Computed values

crystal; symmetry; system; method; volume [Å³ per atom]; expt.
Co3NiSi4; R3; biaxially strained by +1.5% in the (0001) plane; GFN1-xTB (tight binding); 11.8; -
YNbO4; P21; -; PBE; 12.3; YNbO4 (C2/c): volume 12.22 Å³/atom (diffraction)
Al3InP4; P-43m; -; GFN1-xTB (tight binding); 22.6; -
MoZn3; Pm-3m; -; r2SCAN; 14.0; -
SnSi7; Cm; +1.5% strain applied along the [100] axis; GFN1-xTB (tight binding); 23.1; -
MgCd3O4; P3m1; -; PET-OMat-S (machine-learned potential); 15.9; -
delta-WN; P-6m2; +3.6% uniaxial strain along [1-100]; PBEsol; 10.3; unstrained WN (P-6m2): volume 10.23 Å³/atom (diffraction)
Co3S4; Fd-3m; +0.8% strain applied along the [001] axis; RPBE; 15.0; unstrained Co3S4 (Fd-3m): volume 14.91 Å³/atom (diffraction)